Computed values

crystal, symmetry, method, result, experimental value
CaHfPt2Sb2, P-4m2, HSE06 hybrid DFT, calculated min. direct gap 1.08 eV, -
monoclinic CoCuF6, No. 12, r²SCAN+U, calculated min. direct gap 1.68 eV, -
PdAu2I2Cl2, P-1, HSE06 hybrid DFT, calculated min. direct gap 2.13 eV, -
orthorhombic Cl3OW, No. 71, HSE06 hybrid DFT, calculated min. direct gap 1.16 eV, -
rhombohedral Au3CsK2Sb2, No. 166, r2SCAN meta-GGA, calculated min. direct gap 1.30 eV, -
tetragonal ordered CsNaTe0.5Se0.5, No. 99, HSE06 hybrid DFT, calculated min. direct gap 2.90 eV, -
orthorhombic ClGaS, No. 31, DFT (PBE), calculated min. direct gap 2.98 eV, -
orthorhombic FInO, No. 70, HSE06 hybrid DFT, calculated min. direct gap 3.13 eV; density ρ 6.58 g/cc; decomposition energy (negative if stable) -9 meV/atom, density 6.6 g/cm³
Ba2CeSbO6, C2/m, HSE06 hybrid DFT, calculated min. direct gap 3.21 eV, -
orthorhombic F4MgSr, No. 36, HSE06 hybrid DFT, calculated min. direct gap 9.23 eV, -
monoclinic FeS3Sn, No. 9, HSE06 hybrid DFT, calculated min. direct gap 1.07 eV, -
rhombohedral LaNaSe2, No. 166, HSE06 hybrid DFT, calculated min. direct gap 3.46 eV, -
rhombohedral AgBr6IrRb2, No. 166, HSE06 hybrid DFT, calculated min. direct gap 2.38 eV, -
LuYO2I2, R3m, HSE06 hybrid DFT, calculated min. direct gap 3.18 eV, -
tetragonal PtS, No. 131, HSE06+D3, calculated min. direct gap 1.91 eV; density ρ 10.49 g/cc, "band gap 0.64 eV (thermal gap), density 10.254 g/cm³ (cooperite, X-ray)"
rhombohedral LiS2Sc, No. 166, HSE06 hybrid DFT, calculated min. direct gap 3.64 eV; density ρ 2.71 g/cc; decomposition energy (negative if stable) -79 meV/atom, -
AgTcO4, I-42m, HSE06 hybrid DFT, calculated min. direct gap 2.21 eV, -
Ag2CO3, P21/m, HSE06 hybrid DFT, calculated min. direct gap 2.65 eV, -
monoclinic Au2Cl6FrK, No. 11, HSEsol, calculated min. direct gap 2.10 eV; calculated electronic band gap E_g with SOC included 1.89 eV; density ρ 4.74 g/cc; decomposition energy (negative if stable) 10 meV/atom, -
Ba2BiTaO6, R-3, HSE06 hybrid DFT, calculated min. direct gap 3.61 eV, "Ba2BiTaO6 (R-3): band gap 3.2 eV (film, 40 nm, optical absorption)"
monoclinic I2S2Sn3, No. 12, HSEsol, calculated min. direct gap 1.02 eV; calculated electronic band gap E_g with SOC included 0.95 eV; density ρ 4.86 g/cc; decomposition energy (negative if stable) 52 meV/atom, -
monoclinic Cl3Lu2N, No. 11, HSE06 hybrid DFT, calculated min. direct gap 4.39 eV; density ρ 6.03 g/cc, -
LiBO2, P21, HSE06 hybrid DFT, calculated min. direct gap 7.52 eV, LiBO2 (P21/c): optical gap 7.56 eV (vacuum-UV transmission cutoff)
trigonal CdF6Mg2, No. 162, r2SCAN meta-GGA, calculated min. direct gap 6.20 eV, -
Sr3GeO, Pnma, HSE06 hybrid DFT, calculated min. direct gap 0.78 eV, -
LiMgAlAs2, P3m1, r2SCAN meta-GGA, calculated min. direct gap 1.32 eV, -
Cr3F7, Cmcm, r²SCAN+U, calculated min. direct gap 2.34 eV, -
hexagonal As3LiMg2Sr2, No. 194, HSE06 hybrid DFT, calculated min. direct gap 2.14 eV, -
trigonal Na2SnTe2, No. 164, HSEsol, calculated min. direct gap 1.87 eV; density ρ 4.48 g/cc; decomposition energy (negative if stable) 79 meV/atom, -
tetragonal Cs2I5Pd, No. 123, HSE06 hybrid DFT, calculated min. direct gap 0.87 eV, -
LiVSi2O6, C2/c, r²SCAN+U, calculated min. direct gap 1.85 eV, -
CrMoCl6, R3, HSE06 hybrid DFT, calculated min. direct gap 2.65 eV, -